DFT results

Crystal	Space group	System	Theory	Result	lab value
LiNiF3	R-3, rhombohedral	-	DD-RSH-CAM	computed maximum gap around the Fermi energy 10.62 eV; computed ε(lowest unoccupied) − ε(highest occupied) 10.62 eV; largest local magnetic moment (spin contribution) 1.861 Bohr magnetons	-
InAl3P4	P-4m2, tetragonal	Ga on the Al site (GaAl) (site 1 of 2), substituted fraction x = 1/12	DD-RSH-CAM	computed maximum gap around the Fermi energy 2.373 eV; computed ε(lowest unoccupied) − ε(highest occupied) 2.373 eV	-
chalcopyrite CuInSe2	-	Re on the In site (ReIn), substituted fraction x = 1/8	HSE06	computed maximum gap around the Fermi energy 0.594 eV; computed ε(lowest unoccupied) − ε(highest occupied) 0.594 eV	undoped CuInSe2 (chalcopyrite, I-42d): band gap 1.0 eV (direct)
BaZnCO3F2	P63/m, hexagonal	H on the F site (HF), substituted fraction x = 1/12	HSE06	computed maximum gap around the Fermi energy 6.194 eV; computed ε(lowest unoccupied) − ε(highest occupied) 6.194 eV	-
rhombohedral Ba2BiTaO6	-	-	HSE06	computed maximum gap around the Fermi energy 3.562 eV; computed ε(lowest unoccupied) − ε(highest occupied) 3.562 eV	Ba2BiTaO6 (R-3): band gap 3.2 eV (film, 40 nm, optical absorption)
Ga3Al4N7	C2/m	Pb substituting for Al (site 2 of 2), 1 in 16	PBEsol	computed maximum gap around the Fermi energy 1.280 eV; computed ε(lowest unoccupied) − ε(highest occupied) 0.000 eV	-
ZnGa2SiAs4	I-42m	-	MN12-SX	computed maximum gap around the Fermi energy 1.612 eV; computed ε(lowest unoccupied) − ε(highest occupied) 1.612 eV	-
CdHgSeTe	Cm, monoclinic	Ag on the Cd site (AgCd) (site 3 of 3), 11.1% Ag doping	HSE06	computed maximum gap around the Fermi energy 0.325 eV; computed ε(lowest unoccupied) − ε(highest occupied) 0.000 eV	-